Calculated properties

DFT-r2SCAN run on Al2MgN4Sn (#121) finished: volume = 12.0 Å³/atom
DFT-r2SCAN run on Sn2Te5 (#12) finished: volume = 32.2 Å³/atom
r2SCAN+rVV10 run on ordered Sc0.125Al0.875N (#8) finished: volume = 10.8 Å³/atom
DFT-r2SCAN run on B4Co19Si8 (#5) finished: volume = 9.9 Å³/atom
DFT-r2SCAN run on B2Co2Ta (#139) finished: volume = 9.5 Å³/atom
optB86b-vdW run on GeH3Cl (chlorogermane) (#36) finished: volume = 16.0 Å³/atom
r2SCAN+rVV10 run on GeLi3Mg (#63) finished: volume = 16.7 Å³/atom
optB86b-vdW run on As3Ti4 (#220) finished: volume = 15.9 Å³/atom
r2SCAN+rVV10 run on FeAsSe (P21/c) finished: volume = 15.5 Å³/atom
DFT-r2SCAN run on Ni3Np2Si5 (#72) finished: volume = 15.2 Å³/atom
DFT-r2SCAN run on GeNb4Ni (#124) finished: volume = 16.3 Å³/atom
DFT-r2SCAN run on BeCdP4Sn2 (#82) finished: volume = 22.5 Å³/atom
DFT-r2SCAN run on Ga2H2La (#164) finished: volume = 14.6 Å³/atom
DFT-r2SCAN run on Mg2ZnSe2S (Cc) finished: volume = 23.8 Å³/atom
DFT-r2SCAN run on AlRe (#129) finished: volume = 14.1 Å³/atom
DFT-r2SCAN run on NiS4Y5 (#12) finished: volume = 21.5 Å³/atom
DFT-HSE06 run on Li7NbO6 (R3) finished: volume = 9.1 Å³/atom
DFT-HSE06 run on 9R-BaGeO3 (R-3m) finished: volume = 13.0 Å³/atom
r2SCAN+rVV10 run on CuCl2 (copper(II) chloride) (#2) finished: volume = 20.4 Å³/atom; vs measured: CuCl2 (C2/m): volume 21.92 Å³/atom (diffraction)
DFT-HSE06 run on CaTm2O4 (Fd-3m) finished: volume = 15.1 Å³/atom
r2SCAN+rVV10 run on CuAu-ordered silver indium sulfide finished: volume = 24.2 Å³/atom; vs measured: AgInS2 (R-3m): volume 19.76 Å³/atom (diffraction)
DFT-r2SCAN run on HfN (hafnium nitride) (#194) finished: volume = 11.6 Å³/atom; vs measured: HfN (Fm-3m): volume 11.53 Å³/atom (diffraction)
r2SCAN+rVV10 run on 1T-VSe2 (P-3m1) finished: volume = 20.5 Å³/atom
DFT-r2SCAN run on N6TaTi5 (#12) finished: volume = 9.7 Å³/atom